Compound; Symmetry; System; Functional; Remark; Result; experiment
ZrSiC2; #156; ε_[1-100] = +2%, uniaxial; HSE06@PBE; -; calculated band-gap energy 1.43 eV; -
Zn2Cd2S3Se; #156; -; Stillinger-Weber (force field); -; "arithmetic mean of the Voigt and Reuss shear moduli 37.93 GPa; Hill Young's modulus EH 97.12 GPa; C11 126.7 GPa; C12 46.63 GPa; C13 45.54 GPa; C33 134.4 GPa"; -
ordered Ta0.2Nb0.8N; #12; -; BLYP; doubtful: it includes the strain energy of another functional's geometry; ΔHf -0.88 eV atom⁻¹; -
indium monosulfide (InS); #187; lattice parameters set to InSe values; PBE+D3(BJ); -; calculated minimum direct energy gap 0.386 eV; unstrained InS (orthorhombic, Pnnm): smallest direct gap 2.58 eV (single crystal, 10 K, optical absorption)
beta-tin nitride; -; +2% (11-20) biaxial strain; DFT-LDA; -; V/N 16.1 Å3/atom; -
Al3InP2As2; #160; -1.5% (0001) biaxial strain; GFN1-xTB (tight binding); -; "strain energy per atom 4.236 meV/atom; average in-plane stress (σxx + σyy)/2 (tensile > 0) -2.029 GPa"; -
InBa2SbO6; #148; -; GGA-PBEsol; -; ΔHf -2.25 eV atom⁻¹; -
rock-salt indium nitride; #225; lattice parameters set to HfN values; GGA-PBEsol; without LO-TO splitting; top zone-centre optical mode 381 cm⁻¹; InN (F-43m): highest zone-centre phonon 457 cm⁻¹ (film, Raman scattering)